Task: estimate the PBE+D3(BJ) result for Ga2TeSe (space group P-6m2) (at 2 GPa) (remark: without LO-TO splitting).
Answer: highest zone-center phonon 303 cm⁻¹

Task: estimate the CHGNet 0.3.0 (machine-learned potential) result for NiCu (space group C2/m) (+2.4% [010] uniaxial strain).
Answer: energy relative to the unstrained cell 2.243 meV/atom and uniaxial stress, positive in tension 2.514 GPa

Task: estimate the PBE+D3(BJ) result for MgCuO2 (space group Amm2).
Answer: density of states within about 0.2 eV of the Fermi level 0.398 states/eV per atom and mean Fermi velocity 3.391 10⁵ m/s

Q: What does SevenNet-l3i5 (machine-learned potential) give for ZnGaAlO4 (space group Imma) ((001)-plane biaxial strain: +2.4%)?
A: The energy relative to the unstrained cell is 7.800 meV/atom and the mean in-plane stress, positive in tension is 4.981 GPa.

Q: What does LDA give for MoReP2Cl2 (space group Cm) (-4.5% biaxial strain in (100), no Poisson relaxation)?
A: The theoretical band gap is 0.0 eV.

Q: What does PBEsol give for BaSrTiSnO6 (space group F-43m)?
A: The hole mass (harmonic mean over directions) is 1.062 m_e.

Task: estimate the PET-OMAD-S (machine-learned potential) result for Ga2AlAs3 (space group P3m1) (-2.4% biaxial strain in (10-10), no Poisson relaxation).
Answer: lowest optical phonon at the zone centre (negative if imaginary) 47.60 cm⁻¹

In experiments on GeTe (amorphous), the optical gap is 0.52 eV (298 K, photon energy where absorption coefficient is 100 cm-1).
Task: estimate the MS2 result for β-GeTe (remark: doubtful: the gap is so narrow that the bands may be crossed or inverted).
Answer: theoretical band gap 0.1 eV

Task: estimate the rigid-ion Morse (force field) result for Ti2SiGeO8 (space group Imm2) ((001)-plane biaxial strain: -2%).
Answer: volume 9 Å³ per atom

Q: What does r2SCAN give for CaPbSn2O6 (space group Pmm2)?
A: The formation energy is -2.0 eV per atom.

Task: estimate the PBEsol result for Ca2ScNbO6 (space group P4/mmm) (with the lattice vectors of Sr2ScNbO6).
Answer: mean distance to the nearest neighbour 2.115 Å and mean distance from the Ca site to its 12 nearest neighbours 2.867 Å

Task: estimate the GW (G0W0@PBE) result for Mg3SeTe2 (space group P3m1).
Answer: theoretical band gap 3.0 eV

Task: estimate the PBE result for TiWSi2 (space group Pmm2).
Answer: volume 15 Å³ per atom

Q: What does PBE give for Au4In3Sn (space group Pmm2) (-1.2% uniaxial strain along [001])?
A: The volume is 22 Å³ per atom.

In experiments on GaP (zinc blende, F-43m), the highest zone-centre phonon is 367 cm⁻¹ (Raman spectroscopy).
Q: What does LDA give for GaP (space group R-3m) (remark: without LO-TO splitting)?
A: The highest zone-center phonon is 466 cm⁻¹.

Q: What does r2SCAN+D3(BJ) give for Hf3Zr2S5Te5 (space group P3m1) (+0.5% biaxial strain in the (0001) plane)?
A: The lattice constant a is 3.809 Å, the lattice constant c is 31.75 Å, the density is 6.312 g/cm³, the mean distance to the nearest neighbour is 2.686 Å, the shortest distance from Te to its first shell of neighbours is 2.851 Å and the longest distance from Te to its first shell of neighbours is 2.910 Å.

Q: What does HSE06@PBE give for CdSnO2 (space group P21/m) (at 9 GPa)?
A: The theoretical smallest direct gap is 1.297 eV.

Task: estimate the PET-OMat-S (machine-learned potential) result for InGa2As3 (space group P63mc).
Answer: volume 26 Å³ per atom

Q: What does PET-OMat-S+D3(BJ) (machine-learned potential) give for Tl8C4Te2SeS (space group R3m) (+1% biaxial strain in the (11-20) plane)?
A: The energy relative to the unstrained cell is 1.546 meV/atom and the mean in-plane stress, positive in tension is 0.973 GPa.

Task: estimate the HSE06@PBE result for CdHgZn2Te4 (space group I-4) (+2.25% uniaxial strain along [110]).
Answer: theoretical band gap 1.2 eV

Task: estimate the PBEsol result for Pt3PdSi4 (space group Pm) (with the lattice vectors of Pt3NiSi4).
Answer: mean distance to the nearest neighbour 2.405 Å and mean distance from the Pd site to its 10 nearest neighbours 2.616 Å

Task: estimate the PBE+U result for CuNiSi2O6 (space group C2/c).
Answer: formation energy -2.3 eV per atom

Task: estimate the GLLB-SC result for RbAu3Se2 (space group P-3m1).
Answer: electron effective mass 0.41 electron masses

In experiments on AlN (F-43m), the smallest direct gap is 5.93 eV (film, spectroscopic ellipsometry).
Q: What does HSE06@PBE give for AlN (space group P-6m2)?
A: The theoretical smallest direct gap is 2.816 eV.

Q: What does PBEsol give for TaW (space group Cmmm) ((001)-plane biaxial strain: -1.2%)?
A: The longest distance from Ta to its first shell of neighbours is 2.783 Å and the strain normal to the (001) plane is 1.403 %.

Q: What does MACE-MPA-0 (machine-learned potential) give for Mg2CdZn2O5 (space group R3m)?
A: The formation energy is -1.9 eV per atom.

Q: What does r2SCAN give for a free-standing 2D crystal of NbReS4 (both in-plane lattice constants changed by +4.8%)?
A: The ionization energy is 5.7 eV.

Q: What does SevenNet-0 (machine-learned potential) give for Li16Sb2N8O (space group R-3)?
A: The lowest optical phonon at the zone centre (negative if imaginary) is 117.1 cm⁻¹.

Measurements on AgTcO4 (I41/a) find a volume of 13.84 Å³/atom (100 K, diffraction).
Task: estimate the LDA result for scheelite-type AgTcO4 (space group I41/a).
Answer: volume 12 Å³ per atom

Q: What does PBE give for ZnHfO3 (space group R3c)?
A: The theoretical smallest direct gap is 3.674 eV.

Task: estimate the PET-OMat-S (machine-learned potential) result for SbBP2 (space group P3m1) (remark: without LO-TO splitting).
Answer: highest zone-center phonon 635 cm⁻¹

Q: What does MACE-MPA-0 (machine-learned potential) give for LiAg2Sn (space group Pm-3m)?
A: The formation energy is -0.2 eV per atom.